DFT results

rhombohedral ordered Mg<sub>0.5</sub>Cd<sub>0.5</sub>SnO<sub>3</sub> in R3, +0.5% biaxial strain in the (0001) plane / PBEsol / average volume per atom: 12.2 Å^3/atom
TiMoS3 in P21/m / rSCAN / density of electronic states g(E) within roughly 0.2 eV on either side of the Fermi level: 0.364 states/eV per atom
rhombohedral BiScO<sub>3</sub> in R3c / PET-OMat-S (machine-learned potential) (remark: without LO-TO splitting) / ω<sub>max</sub>(Γ): 628 cm⁻¹
orthorhombic CsO in Immm, +3% uniaxial strain along [001], other dimensions held / PBEsol / directionally averaged hole effective mass (harmonic mean): 1.575 m_0 / E<sub>strained</sub> − E<sub>unstrained</sub>: 3.000 meV atom⁻¹ / uniaxial stress (+ tensile, − compressive): 1.366 GPa
tetragonal ordered Hf<sub>0.25</sub>Zr<sub>0.75</sub>O<sub>2</sub> in P-4m2, +2.4% uniaxial strain along [110], other dimensions held / r2SCAN / effective mass of electrons: 0.87 m_0
SnPtS2Se2, sheet, +0.5% uniaxial strain in its plane, at right angles to a shortest lattice vector / rev-vdW-DF2 / directionally averaged hole effective mass (harmonic mean): 0.422 m_0 / E<sub>strained</sub> − E<sub>unstrained</sub>: 0.217 meV atom⁻¹ / in-plane uniaxial stress (+ tensile, − compressive): 0.352 N/m
tetragonal NiCuAl<sub>2</sub> in P4/mmm / revPBE / density of electronic states g(E) within roughly 0.2 eV on either side of the Fermi level: 0.235 states/eV per atom
orthorhombic RuAsSb in Pmn2<sub>1</sub> / PBE (remark: doubtful: it includes the strain energy of another functional's geometry) / formation energy per atom: -0.25 eV atom⁻¹
rhombohedral Zr<sub>4</sub>C<sub>3</sub>N in R-3m / WC (remark: doubtful: it includes the strain energy of another functional's geometry) / formation energy per atom: -1.33 eV atom⁻¹
rhombohedral BaFe<sub>2</sub>HfO<sub>6</sub> in R3, -2.4% biaxial strain in the (0001) plane / PBEsol / average volume per atom: 11.7 Å^3/atom
monoclinic Sc<sub>4</sub>AlGaN<sub>6</sub> in C2/m / PBEsol / minimum distance from N to its nearest neighbors: 2.110 Å / longest N–neighbour distance in the first coordination sphere: 2.312 Å
rhombohedral ordered InAl<sub>0.5</sub>Ga<sub>0.5</sub>O<sub>3</sub> in R3 / PBEsol / average volume per atom: 10.6 Å^3/atom
monoclinic ordered In<sub>0.25</sub>Al<sub>0.75</sub>N in Cm, +3% uniaxial strain along [010] / r2SCAN / effective mass of electrons: 0.25 m_0
InBiPBr, atomically thin sheet / MS2 (remark: without LO-TO splitting) / ω<sub>max</sub>(Γ): 245 cm⁻¹
trigonal ordered CuAl<sub>0.5</sub>Ga<sub>0.5</sub>O<sub>2</sub> in P-3m1 / PBE0 / calculated band gap E<sub>g</sub>: 3.47 eV; vs experiment: CuAl0.5Ga0.5O2 (alloy, R-3m): band gap 2.84 eV (optical absorption)
Rb2Pd3Se4 in Fddd, +1% uniaxial strain along [010], other dimensions held / r2SCAN / nearest-neighbor distance averaged over all atoms: 2.741 Å / minimum distance from Pd to its nearest neighbors: 2.469 Å / longest Pd–neighbour distance in the first coordination sphere: 2.480 Å